Computed values

compound; space group; case; functional; remark; result; experiment
hcp Ru; -; -; HSE06; -; theoretical energy gap 0.00 eV; band gap 0 eV (a metal, no gap)
manganese ruthenium antimonide (MnRu2Sb); P4/mmm, tetragonal; -; PET-OMat-S (machine-learned potential); -; formation energy per atom -0.03 eV per atom; -
Ta2S; P4/nmm; -; LDA; -; near-Fermi-level density of states (DOS, window half-width ≈ 0.4 eV) 0.517 states/eV per atom; -
Cu10AlIn intermetallic; P-62m, hexagonal; 1/1 SL; mBEEF; -; near-Fermi-level density of states (DOS, window half-width ≈ 0.4 eV) 0.271 states/eV per atom; -
Ta2SiGe3; Amm2, orthorhombic; -; PET-MAD-S 1.6 (machine-learned potential); -; formation energy per atom -0.14 eV per atom; -
Ni3Bi intermetallic; Pm-3m, cubic; -; HSE06; doubtful: it includes the strain energy of another functional's geometry; formation energy per atom 0.15 eV per atom; -
CdHgRu4P2; C2/m; 2 + 2 superlattice; r2SCAN; -; "mass density 10.46 g/cm3; mean nearest-neighbour distance 2.437 Å; unit-cell parameter a 13.28 Å; lattice parameter b 3.096 Å; cell parameter along the c axis 12.04 Å; conventional unit cell angle β 90.23 deg"; -
Sc2Os3Co; R-3m; -; MACE-MPA-0 (machine-learned potential); -; atomic volume 16.1 Å³/atom; -
Nb2V2PdIn intermetallic; Cmm2, orthorhombic; 2/2 SL; BEEF-vdW; doubtful: it includes the strain energy of another functional's geometry; formation energy per atom -0.08 eV per atom; -
chromium manganese phosphide (CrMnP2); Pmn21, orthorhombic; -; optB86b-vdW; -; theoretical energy gap 0.00 eV; -
TaMoMnGe; F-43m; -; PBEsol; -; atomic volume 14.4 Å³/atom; -
MnCoFe6Pd2Ni2; Pm; 1 + 1 superlattice; AM05; doubtful; net spin moment 1.32 μ_B/atom; -